| Crystal | Symmetry | Case | Method | Result | expt. |
|---|---|---|---|---|---|
| Pb₃CdSn₂Se₆ | P1 | - | B1WC | calculated maximum gap around the Fermi energy 0.901 eV; calculated energy separation between the highest filled and lowest empty states 0.901 eV | - |
| NbS₂H | R3m | two-dimensional (2D) nanosheet, 2-layer | DFT (LDA) | E_vac − E_VBM 6.4 eV | - |
| Co₂B | I4/mcm | - | DFT (LDA) | electronic DOS in a window of about ±0.4 eV centered on the Fermi energy 1.120 states/eV per atom; spin polarisation near the Fermi level -42.13 %; largest local spin magnetic moment μ_spin 0.817 Bohr magnetons | ordered moment 0.81 μB (single crystal, for Co, magnetometry) |
| GeAsSe | C2/m | two-dimensional (2D) nanosheet, 1-layer slab | rVV10 | formation energy 0.0 eV/atom | - |
| Ga₂Al₅P₄As₃ | R3m | Se substitutional on P (SeP) (site 3 of 4), site fraction 1/16 | DFT-r2SCAN | substitution energy 0.8 eV | - |
| CaMgAgGa | F-43m | Li substitutional on Ag (LiAg), site fraction 1/8 | DFT-HSE06 | substitution energy 0.0 eV | - |
| Sn₂CdHgSe₄ | Pm | - | SCAN0 | calculated electronic band gap 1.6 eV | - |
| Ag2TeI6 | P-31m | sheet, 4 layers | HISS+SOC | calculated minimum vertical band gap 1.919 eV | - |
| CsCaBr3 | Cmcm | (100) surface, 6.4 Å film | PET-MAD-S 1.6+D3(BJ) (machine-learned potential) | γ_surf 0.4 J/m^2 | - |
| In₃Ga₃Al₂P₂As₆ | C2 | - | DFT-r2SCAN | me* 0.08 m_e | - |
| MgCuAgTiS₄ | I-4 | - | DFT-PBEsol | volume 21 Å³/atom | - |
| SrCa₂Zn₂ | P4/mbm | Ga substitutional on Zn (GaZn), site fraction 1/12 | r²SCAN+D4 | substitution energy -0.4 eV | - |